Calculated properties

formula; symmetry; system; functional; remark; result; experiment
Pt4AgZnIn2; P4/mmm; -; PET-OMat-S (machine-learned potential); -; lowest zone-center optical phonon frequency (negative if imaginary) 60.66 cm-1; -
SnSiC2; P6_3mc; uniaxial strain ε = -1.5% along [11-20]; PBE+D3; -; computed Eg 1.52 eV; -
Al3P2As; Imm2; -; GFN1-xTB (tight binding); -; lowest zone-center optical phonon frequency (negative if imaginary) 87.78 cm-1; -
V2AlO4; I4_1/amd; -; DFT-LDA; -; total magnetic moment per atom 0.00 Bohr magnetons per atom; -
rock-salt LuS; Fm-3m; -1% biaxial strain in the (110) plane; DFT (PBEsol); -; "crystal density 9.295 g cm⁻³; mean distance to the closest neighbouring atom 2.627 Å; shortest bond length from S to its first coordination sphere 2.627 Å; maximum first-shell bond length around sulfur 2.653 Å; lattice strain perpendicular to the (110) planes 0.963 %"; -
SrBi2TiO6; R32; -; SevenNet-l3i5 (machine-learned potential); -; formation energy -1.90 eV per atom; -
InSc3SeTe5; -; ultrathin sheet, with the lattice vectors of BiSc3SeTe5; DFT (PBEsol); doubtful; electronic density of states at the Fermi level N(EF) 0.268 states/eV per atom; -
TlGaPAs; Pmm2; on the lattice of TlInPAs; DFT (PBE); -; B0 29 GPa; -
TiSSe; -; ultrathin sheet; DFT (PBEsol); -; near-Fermi-level density of states (DOS, window half-width ≈ 0.2 eV) 0.270 states/eV per atom; -
Co6Cu; R-3m; under biaxial strain of +1% in the (0001) plane; DFT (PBEsol); -; "lattice parameter along the a axis 2.480 Å; c lattice constant 42.14 Å; crystal density 9.260 g cm⁻³; mean distance to the closest neighbouring atom 2.430 Å; shortest bond length from Co to its first coordination sphere 2.414 Å; maximum first-shell bond length around cobalt 2.527 Å"; -
ZnSiO3; Ibam; -; DFT (PBE); -; computed Eg (direct) 3.664 eV; -
InAl2Sb3; P3m1; +0.5% uniaxial strain along [1-100]; PBE0; -; computed Eg (direct) 1.718 eV; -
PbRu2SnO6; P4/mmm; -; DFT (PBE); -; near-Fermi-level density of states (DOS, window half-width ≈ 0.2 eV) 0.958 states/eV per atom; -
zinc-blende ZnS; F-43m; uniaxial strain ε = +1% along [111]; DFT (PBEsol); without LO-TO splitting; maximum zone-center phonon frequency (no LO-TO splitting) 279 cm-1; unstrained ZnS (F-43m): highest zone-centre phonon 277.5 cm⁻¹ (16 K, Raman scattering)
V8Al2C3N3; P3m1; -; DFT (PBEsol); -; near-Fermi-level density of states (DOS, window half-width ≈ 0.4 eV) 0.586 states/eV per atom; -
Hf3VS8; P-3m1; +1% biaxial strain in the (0001) plane; rVV10; -; volume 21.9 Å3/atom; -